First-principles data

At the HSE12s level, the (10-10) facet of ruthenium monoboride in P6_3/mmc (9.8 Å film) shows a calculated band gap of 0.00 eV. According to HSE06, a slab cut parallel to the (100) plane of Lu2Ni2In (about 7 Å thick, with Y for the outermost Lu) has a calculated band gap of 0.00 eV. According to HSE06, the (11-20) facet of Mg4PtSi2 in R-3m (4.4 Å film) has a calculated band gap of 0.00 eV. At the HLE17 level, the (110) surface of NaRaIrH6 in F-43m (8.4 Å film) (remark: doubtful: the cells may differ in a second way, such as a distortion that only some of them made, so their differences needn't come from the stated change) shows a calculated band gap of 3.87 eV. According to HSE06, TiCoSi in C2/m has a calculated band gap of 0.00 eV. According to HSE06, AlGeO3 in P-31m has a calculated band gap of 5.08 eV. At the HSEsol+SOC level, Cs2PtNiH6 in P-3m1 shows a calculated band gap of 0.37 eV. According to LDA, the (001) facet of ScSe2 in C2/m (20.9 Å film) has a calculated band gap of 0.37 eV. At the HSEsol level, the (10-10) facet of Ti2GaC MAX phase (7.9 Å film) shows a calculated band gap of 0.00 eV. At the HSE06 level, the (110) surface of NaH3ZnO3 in P42bc (7.6 Å film) shows a calculated band gap of 4.94 eV. At the LDA level, the (001) facet of ThPt2 in I4/mmm (7.2 Å film) shows a calculated band gap of 0.00 eV. As measured, bulk ThPt2 (I4/mmm) has a band gap of 0 eV (metallic, no gap). According to r2SCAN, the (100) surface of Sr2PtZn in P21/m (5.8 Å film) has a calculated band gap of 0.00 eV. According to r2SCAN+rVV10, the (010) facet of FeSbSe in P2_1/c (6.0 Å film) has a calculated band gap of 0.27 eV. According to WC, the (010) facet of ZrRuIn in Cmcm (11.8 Å film) has a calculated band gap of 0.00 eV. At the HSE06 level, a slab cut parallel to the (110) plane of SrCaAg2 (about 11 Å thick) shows a calculated band gap of 0.00 eV. According to r2SCAN, the (010) facet of La2PtGa in P2_1/m (6.5 Å film) has a calculated band gap of 0.00 eV. At the HSE06 level, a (10-10) film of TiTaAl (about 8 Å thick, with Ga for the outermost Al) shows a calculated band gap of 0.00 eV. At the LDA level, a slab cut parallel to the (001) plane of TiPt4 (about 14 Å thick (on the ordered crystal's own axes), with Au for the outermost Pt) shows a calculated band gap of 0.00 eV. At the vdW-DF-C09 level, the (101) facet of IrNiSn4 in P4/mmm (7.2 Å film) shows a calculated band gap of 0.00 eV. According to r2SCAN, the (100) facet of Li3ClI2 in Imm2 (4.3 Å film) has a calculated band gap of 5.55 eV. At the HSE06 level, the (10-10) facet of Mg3RuRh2Sn3 in P-62m (13.0 Å film) shows a calculated band gap of 0.00 eV. According to HSE03, SrAl in R-3m has a calculated band gap of 0.00 eV. According to HISS, the (001) facet of Bi2SSe2 in Pnma (17.3 Å film) has a calculated band gap of 1.77 eV. At the HSE06 level, the (001) facet of GdFeO3-type BiRhO3 (10.6 Å film) shows a calculated band gap of 1.55 eV. When bulk BiRhO3 (Pnma) is measured, the band gap is 1.3 eV (powder, diffuse reflectance). At the r2SCAN level, the (100) facet of RuPS in P2_1/c (5.3 Å film) (remark: doubtful: the gap is so narrow that the bands may be crossed or inverted) shows a calculated band gap of 0.11 eV. According to PBEsol, a slab cut parallel to the (001) plane of CaMgS2 (about 8 Å thick (on the ordered crystal's own axes), with Cd for the outermost Mg) has a calculated band gap of 2.19 eV. According to AM05, Ti2WAl in Fm-3m has a calculated band gap of 0.00 eV. According to HISS, NbNi2Al5 in I4/mmm has a calculated band gap of 0.00 eV. At the LDA (VWN) level, FeCo2Ni4 in Cm shows a calculated band gap of 0.00 eV. According to PBEsol, a slab cut parallel to the (10-10) plane of La2PdAl6 (about 10 Å thick (on the ordered crystal's own axes)) has a calculated band gap of 0.00 eV. At the HSE06 level, the (100) facet of PdAg3 in Pmmn (4.7 Å film) shows a calculated band gap of 0.00 eV. According to HSE06, Sr6AsP2At3 in C2/m has a calculated band gap of 2.32 eV.